Calculated properties

According to HSE, Cu2ZrS3 (C2/m) has a volume of 19.2 Å³ per atom.
According to r²SCAN+SOC, Mo2Ag2Cu (I4mm) has a volume of 15.2 Å³ per atom.
At the HISS level, Sn2Ge4SeTe5 (P3m1) shows a volume of 28.8 Å³ per atom.
In experiments on CsLaS2O8 (P21/c), the volume is 15.53 Å³/atom (diffraction). At the r²SCAN level, CsLaS2O8 (P-3m1) shows a volume of 20.0 Å³ per atom.
In experiments on NaCuSe (P4/nmm) at ambient pressure, the volume is 19.11 Å³/atom (diffraction). According to PET-MAD-S 1.6 (machine-learned potential), NaCuSe (Cmcm) (at 4 GPa) has a volume of 19.2 Å³ per atom.
At the PET-OMAD-S (machine-learned potential) level, TiWC (Cm) shows a volume of 12.4 Å³ per atom.
According to LAK, Rh3PtAl4 (P4/mmm) has a volume of 13.9 Å³ per atom.
At the r²SCAN level, CsKAuSb (P21/m) shows a volume of 38.0 Å³ per atom.